Computed values

When cubic TlSrHg₂ (No. 225) (at the lattice parameters of NaSrHg₂) is calculated with PBEsol, the theoretical band gap E_g is 0.00 eV.
When monoclinic Sr₂CaTeO₆ (No. 12) is calculated with PBE0@PBE, the theoretical band gap E_g is 5.96 eV. Experimentally, Sr2CaTeO6 (monoclinic double perovskite, P21/c) has a band gap of 3.75 eV (ceramic, UV-vis diffuse reflectance).
We ran SevenNet-l3i5 (machine-learned potential) on rhombohedral ordered In₀.₄Ga₀.₆N (No. 160) and found that its bulk elastic modulus is 149 GPa.
When cubic WS₃ (No. 221) (-1.2% (111) biaxial strain) is calculated with r2SCAN, the cell parameter a is 4.652 Å, the D_calc is 4.622 g/cc, the mean nearest-neighbour distance is 2.326 Å, the shortest center-to-vertex distance in the W coordination polyhedron is 2.326 Å, the longest W–neighbour distance in the first coordination sphere is 2.326 Å and the out-of-plane strain normal to (111) is 1.437 %.
We ran rVV10 on trigonal TaWMoS₆ (No. 156) (-0.75% (0001) biaxial strain) and found that its theoretical band gap E_g is 0.00 eV.
We ran rigid-ion Morse (force field) on trigonal GeTi₃O₈ (No. 149) (-4.5% axial strain along [0001] at fixed cross-section) and found that its lowest zone-centre optic mode frequency (negative when imaginary) is -85.67 1/cm.
When hexagonal BaSi₂ (No. 191) is calculated with PBEsol, the bulk elastic modulus is 56 GPa. As measured, BaSi2 (Pnma) has a bulk modulus of 27.94 GPa (powder, high-pressure X-ray diffraction).
When orthorhombic SbNbO₄ (No. 65) is calculated with PBEsol, the theoretical band gap E_g is 0.33 eV. Experiment gives SbNbO4 (Pna21) a band gap of 3.1 eV (powder, diffuse reflectance).
When orthorhombic Ta₃VO₁₀ (No. 38) is calculated with PBEsol (remark: doubtful: the cell's symmetry or starting geometry may have kept it from a lower structure), the theoretical band gap E_g is 1.91 eV.
We ran LDA on tetragonal ZnCd₂F₂Br₄ (No. 123) (remark: doubtful) and found that its harmonic mean of the directional hole effective masses is 1.062 m₀.
We ran PBE on SnCdSSe (R3m) and found that its theoretical direct band gap is 1.337 eV.
When tetragonal ordered Hf₀.₅Zr₀.₅O₂ (No. 115) is calculated with r2SCAN (remark: doubtful), the harmonic mean of the directional hole effective masses is 1.306 m₀.
When trigonal HfSiC₂ (No. 156) is calculated with WC (remark: doubtful), the harmonic mean of the directional hole effective masses is 2.545 m₀.
When monoclinic ordered Ge₁.₅Si₁.₅N₄ (No. 6) is calculated with PBEsol (remark: doubtful: it includes the strain energy of another functional's geometry), the heat of formation is -0.71 eV/atom.
When hexagonal NbSiC₂ (No. 186) is calculated with PET-MAD-S 1.6 (machine-learned potential), the heat of formation is -0.01 eV/atom.
We ran vdW-DF on orthorhombic MgZn₂O₃ (No. 44) (uniaxial strain ∥ [010]: +2%) and found that its harmonic mean of the directional hole effective masses is 0.767 m₀.
When cubic InBTeF₄ (No. 216) is calculated with PBE, the mean density of states in a window of roughly ±0.2 eV centred on E_F is 0.101 states/eV per atom.
When cubic AlLaO₃ (No. 221) (uniaxial strain ∥ [110]: +3%) is calculated with PBEsol, the average electron effective mass is 0.51 m₀.
We ran PBE+U on cubic Cr₂AgO₄ (No. 227) and found that its heat of formation is -1.77 eV/atom.
When zinc-blende AlAs (F-43m) (+1.5% uniaxial strain along [111]) is calculated with PBEsol, the harmonic mean of the directional hole effective masses is 0.229 m₀, the strain energy is 1.948 meV atom⁻¹ and the uniaxial stress σ (positive in tension) is 1.857 GPa.
We ran PBEsol on TaMnZn (Ama2) and found that its mean density of states in a window of roughly ±0.4 eV centred on E_F is 0.871 states/eV per atom.
When cadmoselite (CdSe) is calculated with PBE, the mean atomic volume is 29.9 Å^3/atom. In the lab, it shows a volume of 28.05 Å³/atom (diffraction).
We ran PET-OMat-S (machine-learned potential) on CoAuC2Se2 (Pc) (-0.5% biaxial strain in the (001) plane) and found that its mean atomic volume is 13.6 Å^3/atom.
We ran LDA on Ca2TiMnO6 (P4/mmm) (remark: not the ground state; doubtful) and found that its mean density of states in a window of roughly ±0.2 eV centred on E_F is 0.099 states/eV per atom and its spin polarization P close to the Fermi level is 80.12 %.
When NbSSe (P-6m2) (+1.5% uniaxial strain along [1-100], other dimensions held) is calculated with PBE+D3(BJ) (remark: doubtful: the differences between the cells may be largely numerical noise or rounding), the mean density of states in a window of roughly ±0.2 eV centred on E_F is 0.907 states/eV per atom.
When SrZn2Sb2 (P-3m1) (+3% uniaxial strain along [11-20], other dimensions held) is calculated with PBEsol (remark: doubtful), the mean density of states in a window of roughly ±0.2 eV centred on E_F is 0.056 states/eV per atom.
We ran LDA on orthorhombic WCu (No. 67) (at the lattice parameters of WAg) and found that its mean nearest-neighbour distance is 2.694 Å and its Cu-site bond length averaged over the 14 nearest neighbours is 2.923 Å.
We ran r2SCAN on trigonal PbSiCl₆ (No. 149) (under +2.25% shear between [112̄0] and [0001]) and found that its average electron effective mass is 1.33 m₀.
We ran PBE on rhombohedral GaN (No. 166) and found that its ΔE relative to the ZB phase is 523.0 meV atom⁻¹.
We ran SevenNet-l3i5+D3(BJ) (machine-learned potential) on MgCd3S2Se2 (Cm) (-3% biaxial strain in the (001) plane) and found that its strain energy is 7.442 meV atom⁻¹ and its direction-averaged in-plane stress σ_ip (positive for tension) is -1.511 GPa.
We ran rigid-ion Morse (force field) on Sr2ZrTiO6 (I4/m) (-1.5% uniaxial strain along [110]) and found that its mean atomic volume is 13.0 Å^3/atom.
When rhombohedral PbTiS₃ (No. 160) (uniaxial strain ∥ [112̄0]: +1%) is calculated with rev-vdW-DF2, the mean atomic volume is 22.2 Å^3/atom.